First-principles data

Cs2NaRhF6 (No. 225) was studied in PBE0, where its theoretical band gap equals 5.00 eV.
YSeI (No. 59) (under biaxial strain of -3% in the (001) plane, other dimensions fixed) was studied in HSE06+D3 (remark: without LO-TO splitting), where its top zone-centre optical mode equals 240 cm-1.
Cd2Zn3Se4Te (No. 44) (cell parameters taken from Mg2Zn3Se4Te) was studied in r2SCAN+D4+SOC, where its theoretical band gap equals 1.03 eV.
Within hybrid DFT (HSE06), Ta4CuAg2 (No. 65) is found to have a theoretical band gap of 0.00 eV.
Ca2GeI6 (No. 166) was studied in HSE06+D3(BJ), where its elastic tensor component C33 equals 26.25 GPa, its elastic tensor component C44 equals 7.93 GPa and its Poisson's ratio (Voigt–Reuss–Hill average) equals 0.262.
Within DFT (r2SCAN), FeIr4 (No. 87) (remark: not the ground state) is found to have an a of 6.017 angstrom, a length of lattice vector c of 3.836 angstrom, a theoretical density of 19.72 g cm⁻³, a mean distance to the closest neighbouring atom of 2.670 angstrom and a mean Ir–neighbor distance (12 nearest neighbors) of 2.699 angstrom.
RbAgSi2 (No. 123) was studied in r2SCAN+D3(BJ), where its lowest q = 0 optical phonon frequency ν_opt (minus sign if imaginary) equals 27.83 cm-1.
TiNbCN (No. 51) was studied in DFT-PBEsol, where its DOS within ~0.2 eV of E_F equals 0.340 states/eV per atom, its shear modulus (VRH average) equals 151.3 GPa, its E_Hill equals 389.3 GPa, its Poisson's ratio (Voigt–Reuss–Hill average) equals 0.286, its longitudinal wave velocity of the polycrystalline aggregate equals 8.631 km/s and its shear sound speed (polycrystalline) equals 4.723 km/s. Experimentally, TiNbCN (alloy, Fm-3m) has a Young's modulus of 460 GPa (sound velocity) and a Poisson's ratio of 0.22 (sound velocity).